DFT results

[revTPSS] SnGe2Si (Cm), ordered, space group R3m, 25% unlike pairs (remark: doubtful: it includes the strain energy of another functional's geometry): energy relative to the Cm order with 62% unlike pairs = 19.45 meV/atom
[DFT-PBEsol] TiNb2TaSi4 (Pmm2), [100] axis strained uniaxially by +2%: longest distance from Si to its first shell of neighbours = 2.964 Å, mean transverse strain = -1.079 %
[PBE+U] Eu2Mn15Ga2C3 (R-3m): largest spin moment on one atom = 6.620 μB
[DFT (LDA)] CuO, sheet, +2.4% uniaxial strain in its plane, at right angles to a shortest lattice vector, other dimensions held: work function = 5.51 eV
[PW91] A-type lutetium oxide, +1.5% biaxial strain parallel to (0001): calculated band gap = 3.90 eV [measured: unstrained Lu2O3 (Ia-3): band gap 5.5 eV]
[DFT-PBEsol] In2GaP2As (P3m1), constrained to the In2GaP2Sb lattice: bulk modulus = 46 GPa
[DFT-PBEsol] Cu3TaAs2I2 (Imm2): formation energy = 0.10 eV/atom
[MACE-MPA-0 (machine-learned potential)] murdochite-type Ni6MnO8 (Fm-3m), -0.5% uniaxial strain along [110] (remark: not the ground state): volume = 10.1 Å³/atom [measured: unstrained Ni6MnO8 (Fm-3m): volume 9.60 Å³/atom (diffraction)]
[rigid-ion Morse (force field)] ZrTi3O8 (C222), uniaxial ε_[001] = +3%, ε⊥ = 0: energy relative to the unstrained cell = 10.98 meV/atom, uniaxial stress, positive in tension = 9.315 GPa
[Stillinger-Weber (force field)] Zn3S2Se (P3m1), +4.5% biaxial strain in the (0001) plane: energy relative to the unstrained cell = 34.41 meV/atom, mean in-plane stress, positive in tension = 5.894 GPa
[DFT-PBEsol] TiCrN2 (P4/mmm): lattice constant a = 2.941 Å, lattice constant c = 4.133 Å, density = 5.941 g/cm³, mean distance to the nearest neighbour = 2.066 Å
[revTPSS] WMoO6, sheet, +0.75% biaxial strain in its plane (remark: doubtful): ionization potential = 8.23 eV
[LDA+SOC] TiAs (P63/mmc): calculated band gap = 0.00 eV
[DFT-PBEsol] MnFe2CoNi8 (P4/mmm): magnetic moment = 1.28 μB/atom
[DFT (LDA)] Hg2TeS (Cm), constrained to the Cd2TeS lattice: calculated band gap = 0.00 eV
[DFT-PBE] Pb2AsPS6 (C2/m): calculated band gap = 0.00 eV
[MS2] BAl7N8 (P3m1): hole mass (harmonic mean over directions) = 0.860 m_e
[DFT (LDA)] silica (Ama2), +2% biaxial strain in (100), no Poisson relaxation (remark: doubtful): hole mass (harmonic mean over directions) = 3.467 m_e
[PW91] Hf2PtNiGe2 (P-4m2), -1% biaxial strain parallel to (001): calculated band gap = 0.18 eV
[DFT-PBE] Ba2RuTaO6 (Fm-3m): density of states within about 0.2 eV of the Fermi level = 0.337 states/eV per atom, spin polarisation near the Fermi level = -82.96 %, largest spin moment on one atom = 0.778 μB
[r2SCAN+D3(BJ)] arsenic triselenide (C2/m): calculated smallest direct gap = 0.834 eV [measured: As2Se3 (phase not stated): smallest direct gap 2.2 eV (single crystal, optical absorption and photoconduction)]
[DFT-PBEsol] Si2GeO6 (C2), -3% biaxial strain in the (001) plane: electron effective mass = 0.51 m_e
[HSE06@PBE] CdZn2Te3 (P3m1), [1-100] axis strained uniaxially by -1%: calculated smallest direct gap = 1.444 eV
[MACE-MPA-0 (machine-learned potential)] Ti2NBr (Pmm2), -0.75% biaxial strain parallel to (001): volume = 14.2 Å³/atom